formula & space group & case & method & remark & result & measured \\
\hline
2H-CuAlO2 & P63/mmc & Ag substituting for Cu, 1 in 8 & PBEsol & - & computed largest spacing between adjacent energy levels near the Fermi level 1.819 eV; computed highest occupied to lowest unoccupied eigenvalue gap 1.819 eV & - \\
HgZn$_4$S$_4$Se & R3m, rhombohedral & - & DD-RSH-CAM & - & computed largest spacing between adjacent energy levels near the Fermi level 2.329 eV; computed highest occupied to lowest unoccupied eigenvalue gap 2.329 eV & - \\
Zn$_3$SSe$_2$ & Cc, monoclinic & - & HSE06 & - & computed largest spacing between adjacent energy levels near the Fermi level 2.681 eV; computed highest occupied to lowest unoccupied eigenvalue gap 2.681 eV & - \\
Mg3CdTe4 & P-4m2 & Cl substituting for Te (next to 2 Cd and 2 Mg), 1 in 16 & TASK & - & computed largest spacing between adjacent energy levels near the Fermi level 2.581 eV; computed highest occupied to lowest unoccupied eigenvalue gap 0.000 eV & Mg3CdTe4 (alloy, F-43m): band gap 2.8 eV (film) \\
clinopyroxene manganese metagermanate & - & bismuth substituting for germanium, on 1 of 8 sublattice sites & HSE06 & not the ground state; doubtful & computed largest spacing between adjacent energy levels near the Fermi level 1.581 eV & - \\
Ga$_4$Al$_4$PAs$_7$ & R3, rhombohedral & neutral vacancy on the arsenic sublattice (site 1 of 3), 32-atom simulation cell & HSE06 & - & computed largest spacing between adjacent energy levels near the Fermi level 0.344 eV; computed highest occupied to lowest unoccupied eigenvalue gap 0.000 eV & - \\
1T-PtS2 & P-3m1 & V substituting for Pt, 11.1% V & HSE06+D3(BJ) & doubtful: the moment doesn't fit the electron count, so bands are partly filled on this k-mesh & computed largest spacing between adjacent energy levels near the Fermi level 0.757 eV; computed highest occupied to lowest unoccupied eigenvalue gap 0.000 eV; cell spin magnetic moment 1.991 μ_B; largest on-site spin moment 1.833 μ_B & undoped PtS2 (P-3m1): band gap 0.95 eV (layer-type structure) \\
monoclinic LaTaO4 & P21/c & Si substituting for O (site 4 of 4), 1 in 16 & PBE0 & - & computed largest spacing between adjacent energy levels near the Fermi level 2.747 eV; computed highest occupied to lowest unoccupied eigenvalue gap 2.304 eV & - \\
GdSeO$_3$Cl & Pnma, orthorhombic & - & r2SCANh & - & computed largest spacing between adjacent energy levels near the Fermi level 5.825 eV; computed highest occupied to lowest unoccupied eigenvalue gap 5.825 eV; largest on-site spin moment 6.931 μ_B & - \\
Rb$_2$SeF$_4$Br$_2$ & I4/mmm, tetragonal & cesium substituting for rubidium, on 1 of 8 sublattice sites & DD-RSH-CAM & - & computed largest spacing between adjacent energy levels near the Fermi level 4.072 eV; computed highest occupied to lowest unoccupied eigenvalue gap 4.072 eV & - \\
Li$_3$IrO$_4$ (lithium iridium oxide) & P$\bar{1}$, triclinic & - & r²SCAN & - & computed largest spacing between adjacent energy levels near the Fermi level 1.586 eV; computed highest occupied to lowest unoccupied eigenvalue gap 0.851 eV & - \\
Pb$_4$Sn$_3$S$_4$Se$_3$ & Cm, monoclinic & neutral vacancy on the selenium sublattice (site 2 of 3), 42-atom simulation cell & Hartree-Fock & doubtful: the cells may differ in a second way, such as a distortion that only some of them made, so their differences needn't come from the stated change & computed largest spacing between adjacent energy levels near the Fermi level 4.186 eV; computed highest occupied to lowest unoccupied eigenvalue gap 4.186 eV & - \\
Sc$_2$In$_3$Ga$_3$N$_8$ (scandium indium gallium nitride) & P3m1, trigonal & neutral antisite scandium on the indium sublattice (site 3 of 3), 48-atom simulation cell & PBEsol & - & computed largest spacing between adjacent energy levels near the Fermi level 0.811 eV; computed highest occupied to lowest unoccupied eigenvalue gap 0.811 eV & - \\
Mg2AsN3 & Cmc21 & Se substituting for N (next to 1 As), 1 in 24 & PBEsol0 & doubtful: the cell isn't fully relaxed & computed largest spacing between adjacent energy levels near the Fermi level 1.951 eV; computed highest occupied to lowest unoccupied eigenvalue gap 1.951 eV; cell spin magnetic moment 1 μ_B; largest on-site spin moment 0.252 μ_B & - \\
tetragonal zinc phosphide & - & antimony substituting for phosphorus (site 1 of 3), on 1 of 16 sublattice sites & RS-DDH+SOC & - & computed largest spacing between adjacent energy levels near the Fermi level 0.753 eV; computed highest occupied to lowest unoccupied eigenvalue gap 0.753 eV & undoped Zn3P2 (P42/nmc): band gap 1.5 eV (300 K, direct) \\
YScN2 & C2/m & neutral Y-on-Sc antisite (site 2 of 2), 32-atom cell & r2SCAN+D3(BJ)-ATM & - & computed largest spacing between adjacent energy levels near the Fermi level 0.469 eV; computed highest occupied to lowest unoccupied eigenvalue gap 0.469 eV & - \\
Ca$_5$VO$_6$ (calcium vanadium oxide) & C2/m, monoclinic & neutral vacancy on the calcium sublattice (site 2 of 3), 36-atom simulation cell & r2SCAN+D3(BJ) & not the ground state & computed largest spacing between adjacent energy levels near the Fermi level 1.934 eV; computed highest occupied to lowest unoccupied eigenvalue gap 0.739 eV & - \\
Ga$_6$P$_2$AsSb$_3$ & P1, triclinic & neutral antisite arsenic on the gallium sublattice (site 5 of 6), 24-atom simulation cell & HSE06 & - & computed largest spacing between adjacent energy levels near the Fermi level 0.408 eV; computed highest occupied to lowest unoccupied eigenvalue gap 0.408 eV & - \\
germanium disulfide & Fdd2, orthorhombic & bismuth substituting for germanium (site 1 of 2), on 1 of 12 sublattice sites & HSE06 & - & computed largest spacing between adjacent energy levels near the Fermi level 1.827 eV; computed highest occupied to lowest unoccupied eigenvalue gap 1.026 eV; cell spin magnetic moment 1 μ_B; largest on-site spin moment 0.228 μ_B & undoped GeS2 (amorphous): optical gap 3.15 eV \\
CrAlF$_6$ (chromium aluminum fluoride) & R$\bar{3}$, rhombohedral & lead substituting for aluminum, on 1 of 4 sublattice sites & HSE06 & - & computed largest spacing between adjacent energy levels near the Fermi level 2.519 eV; computed highest occupied to lowest unoccupied eigenvalue gap 1.370 eV; cell spin magnetic moment 11 μ_B; largest on-site spin moment 2.851 μ_B & - \\
barium yttrium oxide & Fd$\bar{3}$m, cubic & cesium substituting for barium, on 1 of 8 sublattice sites & HSE06 & doubtful: the run may have ended in a false, metastable or unconverged electronic or spin state & computed largest spacing between adjacent energy levels near the Fermi level 4.732 eV; computed highest occupied to lowest unoccupied eigenvalue gap 0.000 eV & - \\
NaFeS$_2$O$_8$ & C2/m, monoclinic & manganese substituting for iron, on 1 of 4 sublattice sites & HISS & not the ground state & computed largest spacing between adjacent energy levels near the Fermi level 3.818 eV; computed highest occupied to lowest unoccupied eigenvalue gap 3.818 eV; cell spin magnetic moment 19 μ_B; largest on-site spin moment 4.286 μ_B & - \\
LiMgH$_3$ (lithium magnesium hydride) & R$\bar{3}$, rhombohedral & - & B1WC & - & computed largest spacing between adjacent energy levels near the Fermi level 4.910 eV; computed highest occupied to lowest unoccupied eigenvalue gap 4.910 eV & - \\
LiZrRhPb & F-43m & Ge substituting for Pb, 1 in 8 & r2SCAN+rVV10 & - & computed largest spacing between adjacent energy levels near the Fermi level 1.318 eV; computed highest occupied to lowest unoccupied eigenvalue gap 1.318 eV & - \\